Computed values

tetragonal BaZn<sub>3</sub>Si in I4mm
functional: PET-MAD-S 1.6 (machine-learned potential)
C<sub>44</sub>: 44.60 GPa
polycrystalline Poisson's ratio ν (Hill average): 0.263
longitudinal sound velocity v<sub>l</sub> (polycrystalline): 4.080 km/s
polycrystalline transverse sound velocity: 2.313 km/s
Debye temperature Θ<sub>D</sub> from the average sound velocity: 278.5 K

FeCoNiPt in Pmmm
functional: PBEsol+SOC
net magnetic moment μ: 1.37 μB per atom
experiment: FeCoNiPt (alloy, Fm-3m): saturation moment per atom 1.452 μB (50 K, isothermal magnetization)

BaSrRh4Ge2As2 in Amm2, orthorhombic
functional: DFT-r2SCAN
density of states within about 0.4 eV of the Fermi energy: 0.424 states/eV per atom
Γ-point frequency of the computational cell's topmost phonon branch: 262.2 cm⁻¹
mixing energy relative to BaRh<sub>2</sub>GeAs and SrRh<sub>2</sub>GeAs in the I4mm structure: 10.60 meV per atom

orthorhombic HfGeO<sub>4</sub> in Pmmm
functional: PET-OMat-S (machine-learned potential)
G<sub>Hill</sub>: 72.63 GPa
E<sub>VRH</sub>: 193.8 GPa
polycrystalline Poisson's ratio ν (Hill average): 0.334
longitudinal sound velocity v<sub>l</sub> (polycrystalline): 6.173 km/s
polycrystalline transverse sound velocity: 3.082 km/s
Debye temperature Θ<sub>D</sub> from the average sound velocity: 457.3 K

tetragonal RbKLi<sub>2</sub>Se<sub>2</sub> in P4mm
functional: PET-MAD-S 1.6 (machine-learned potential)
volume per atom: 25.6 A^3/atom

orthorhombic TaAu in Pmmn
functional: DFT-HSE06
density of states within about 0.2 eV of the Fermi energy: 0.385 states/eV per atom
mean Fermi speed: 5.302 10⁵ m/s

orthorhombic ZrTiN in Cmmm
functional: PET-MAD-S 1.6 (machine-learned potential)
formation energy from the elements: -1.43 eV per atom

hexagonal Sc<sub>3</sub>Zn<sub>4</sub>Si<sub>2</sub> in P-62m
functional: PET-MAD-S 1.6 (machine-learned potential)
K<sub>0</sub>: 94 GPa

Lu2CrAuC in P4/mmm, at 4 GPa
functional: DFT-PBEsol
remark: doubtful: differences from other cells or methods may come from unequal k-meshes, smearings or other settings
highest spin moment of any atom: 1.779 μB

Ga3AlP2Sb2 in Cmm2, +4.5% uniaxial strain along [001]
functional: DFT-PBEsol
lowest ω<sub>opt</sub>(Γ) (< 0 if imaginary): 61.11 cm⁻¹

monoclinic Ba<sub>2</sub>Ag<sub>5</sub>YSe<sub>5</sub>S in Cm
functional: DFT-PBEsol
volume per atom: 24.2 A^3/atom

tetragonal MgCdPbZnSe<sub>4</sub> in I-4
functional: PBEsol+U
directionally averaged hole effective mass (harmonic mean): 0.598 m_0
mixing energy relative to Mg<sub>2</sub>PbZnSe<sub>4</sub> and Cd<sub>2</sub>PbZnSe<sub>4</sub> in the I-42m structure: 0.735 meV per atom

rhombohedral SrZn<sub>2</sub>TeO<sub>6</sub> in R-3
functional: DFT-PBEsol
calculated band-gap energy: 2.35 eV

orthorhombic Pt<sub>2</sub>Ni<sub>2</sub>CuRu<sub>3</sub> in Fmmm, -2% biaxial strain in the (001) plane
functional: DFT-PBEsol
density of states within about 0.2 eV of the Fermi energy: 1.429 states/eV per atom
E<sub>strain</sub>: 11.06 meV per atom
mean in-plane normal stress in the tension-positive convention: -7.358 GPa

orthorhombic Hf<sub>2</sub>ZrNb<sub>6</sub>Mo<sub>3</sub> in Cmmm
functional: DFT-r2SCAN
longitudinal sound velocity v<sub>l</sub> (polycrystalline): 4.693 km/s
polycrystalline transverse sound velocity: 2.053 km/s
Debye temperature Θ<sub>D</sub> from the average sound velocity: 261.4 K

rhombohedral BaHfP<sub>2</sub> in R-3m
functional: DFT-PBEsol
density of states within about 0.2 eV of the Fermi energy: 0.191 states/eV per atom
mean Fermi speed: 5.615 10⁵ m/s

cubic CsVN<sub>2</sub> in Fd-3m
functional: N12-SX
calculated band-gap energy: 1.30 eV

orthorhombic MgGeN<sub>2</sub> in Pna2<sub>1</sub>
functional: DFT-PBEsol
volume per atom: 11.8 A^3/atom

orthorhombic TiCoCuAl in Pmmm
functional: DFT (LDA)
density of states within about 0.2 eV of the Fermi energy: 0.776 states/eV per atom
mean Fermi speed: 3.342 10⁵ m/s

AgAl3P2Se2 in P-4m2
functional: r2SCAN+D3(BJ)
remark: doubtful: it includes the strain energy of another functional's geometry
formation energy from the elements: -0.70 eV per atom

tetragonal NaLiSe in P4<sub>2</sub>/mmc
functional: optB86b-vdW
volume per atom: 22.5 A^3/atom

tetragonal TaVAl<sub>2</sub> in P4/mmm
functional: MACE-MPA-0 (machine-learned potential)
C<sub>44</sub>: 107.6 GPa
polycrystalline Poisson's ratio ν (Hill average): 0.387
longitudinal sound velocity v<sub>l</sub> (polycrystalline): 5.468 km/s
polycrystalline transverse sound velocity: 2.351 km/s
Debye temperature Θ<sub>D</sub> from the average sound velocity: 316.1 K

tetragonal ZrTiNbAu in P4mm
functional: rSCAN
calculated band-gap energy: 0.00 eV

L12 HfIr<sub>3</sub>
functional: DFT (LDA)
volume per atom: 14.8 A^3/atom
experiment: volume 15.13 Å³/atom (diffraction)

tetragonal La<sub>2</sub>N in P4/mmm
functional: DFT-PBEsol
density of states within about 0.2 eV of the Fermi energy: 0.771 states/eV per atom
mean Fermi speed: 4.651 10⁵ m/s
G<sub>Hill</sub>: 44.50 GPa
E<sub>VRH</sub>: 112.5 GPa
C<sub>11</sub>: 139.4 GPa
C<sub>12</sub>: 52.50 GPa

tetragonal ZnNi<sub>2</sub>In in P4/mmm
functional: DFT-PBEsol
crystallographic density D<sub>x</sub>: 9.323 g/cm3
nearest-neighbor distance averaged over all atoms: 2.602 Å
unit cell dimension a: 3.964 Å
lattice parameter c: 3.373 Å
mean distance between the nickel site and the 12 closest atoms: 2.669 Å

cubic Ba<sub>2</sub>ZrNbO<sub>6</sub> in Fm-3m
functional: DFT-PBEsol
remark: without LO-TO splitting
highest Γ-point phonon frequency: 751 cm⁻¹

trigonal Pd<sub>2</sub>PtIn<sub>3</sub> in P-3m1
functional: HSE12s
calculated band-gap energy: 0.00 eV

orthorhombic AuSb<sub>2</sub> in Pnnm
functional: MS-B86bl
calculated band-gap energy: 0.00 eV
experiment: AuSb2 (C2): band gap 0 eV (a metal, no gap)

monoclinic Ag<sub>2</sub>HgSiSeTe<sub>3</sub> in Cm
functional: DFT-r2SCAN
calculated band-gap energy: 0.47 eV

trigonal Fe<sub>2</sub>Co<sub>3</sub>Ge in P-3m1, -3% uniaxial strain along [0001], other dimensions held
functional: DFT-r2SCAN
density of states within about 0.2 eV of the Fermi energy: 0.269 states/eV per atom
spin polarization P close to the Fermi level: 7.93 %
highest spin moment of any atom: 3.122 μB
E<sub>strain</sub>: 13.91 meV per atom
σ<sub>uniaxial</sub> (tensile > 0): -13.37 GPa

rhombohedral KFe<sub>2</sub>IO<sub>6</sub> in R3
functional: HISS
volume per atom: 13.1 A^3/atom